crystal	symmetry	theory	result	measured
CuNb	P63/mmc	DFT (PBEsol)	resistivity times mean free path, ρλ (along c) 24.78 10⁻¹⁶ Ω m²; Poisson's ratio (Hill average) 0.401; longitudinal speed of sound in a polycrystal 5.144 km/s; transverse speed of sound in a polycrystal 2.095 km/s; elastic Debye temperature 280.1 K	-
cubic ScN	-	AM05	volume 11.2 Å³/atom	volume 10.94 Å³/atom (diffraction)